{"compound": "rhombohedral NaIrSe2", "space_group": "R-3m", "method": "hybrid DFT (HSE06)", "highest zone-centre vibration of the computed cell [cm⁻¹]": 227.9}
{"compound": "rhombohedral ordered Ge0.125Si0.875", "space_group": "R3", "system": "fixed SnSi7 cell", "method": "hybrid DFT (HSE06)", "remark": "doubtful", "theoretical band gap [eV]": 0.24}
{"compound": "TiPtGe", "space_group": "P-62m", "method": "DFT (r2SCAN)", "volume [Å³/atom]": 15.7}
{"compound": "rhombohedral ordered Mg0.8Zn0.2S", "space_group": "R3m", "method": "SevenNet-l3i5+D3(BJ) (machine-learned potential)", "volume [Å³/atom]": 21.7}
{"compound": "monoclinic SnPbGe7Si", "space_group": "Cm", "method": "AM05", "density of states within about 0.4 eV of the Fermi level [states/eV per atom]": 0.080}
{"compound": "tetragonal CaAgCdSi2", "space_group": "I-4m2", "method": "hybrid DFT (HSE06)", "bulk modulus [GPa]": 70}
{"compound": "tetragonal Ba2AlTaO6", "space_group": "P4/mmm", "method": "SevenNet-0 (machine-learned potential)", "remark": "without LO-TO splitting", "highest zone-center phonon frequency [cm-1]": 666}
{"compound": "triclinic SnPb7Si4", "space_group": "P1", "method": "DFT (r2SCAN)", "density [g/cm³]": 7.611, "mean distance to the nearest neighbour [Å]": 2.600, "lattice constant a [Å]": 7.451, "lattice constant b [Å]": 7.655, "lattice constant c [Å]": 8.310, "mean distance from the Pb site to its 4 nearest neighbours [Å]": 3.085}
{"compound": "tetragonal HfFeGa5", "space_group": "P4/mmm", "system": "uniaxially strained by -2.4% along [100]", "method": "hybrid DFT (HSE06)", "density of states within about 0.2 eV of the Fermi level [states/eV per atom]": 0.245, "energy relative to the unstrained cell [meV/atom]": 5.788, "uniaxial stress, positive in tension [GPa]": -5.059}
{"compound": "tetragonal Ta3Ru", "space_group": "P4/mmm", "method": "DFT (LDA)", "density of states within about 0.2 eV of the Fermi level [states/eV per atom]": 0.459, "mean Fermi velocity [10⁵ m/s]": 5.417}
{"compound": "rhombohedral CdZn4S2Te3", "space_group": "R3m", "system": "+1.6% biaxial (10-10) strain at constant perpendicular cell length", "method": "DFT (PBEsol)", "energy relative to the unstrained cell [meV/atom]": 5.149, "mean in-plane stress, positive in tension [GPa]": 1.954}
{"compound": "rhombohedral Fe5W3", "space_group": "R32", "method": "PET-OMat-S (machine-learned potential)", "remark": "without LO-TO splitting", "highest zone-center phonon frequency [cm-1]": 312}
{"compound": "CsNCO", "space_group": "R3m", "method": "vdW-DF2", "remark": "without LO-TO splitting", "highest zone-center phonon frequency [cm-1]": 2136}
{"compound": "tetragonal LaAuGa6", "space_group": "P4/mmm", "system": "-2% isotropic strain within the (100) plane", "method": "DFT (PBEsol)", "remark": "without LO-TO splitting", "highest zone-center phonon frequency [cm-1]": 265}
{"compound": "orthorhombic ordered PbSe0.5Te0.5", "space_group": "Pmm2", "system": "uniaxially strained by +0.8% along [010]", "method": "hybrid DFT (HSE06)", "theoretical smallest direct gap [eV]": 0.872, "energy relative to the unstrained cell [meV/atom]": 0.675, "uniaxial stress, positive in tension [GPa]": 0.820, "measured": "unstrained PbSe0.5Te0.5 (alloy, Fm-3m): band gap = 0.3 eV (300 K, optical gap)"}
{"compound": "rhombohedral Sn2ZrSiO6", "space_group": "R3", "method": "r2SCAN+rVV10", "density [g/cm³]": 4.930, "mean distance to the nearest neighbour [Å]": 1.898, "lattice constant a [Å]": 5.089, "mean distance from the Zr site to its 6 nearest neighbours [Å]": 2.075}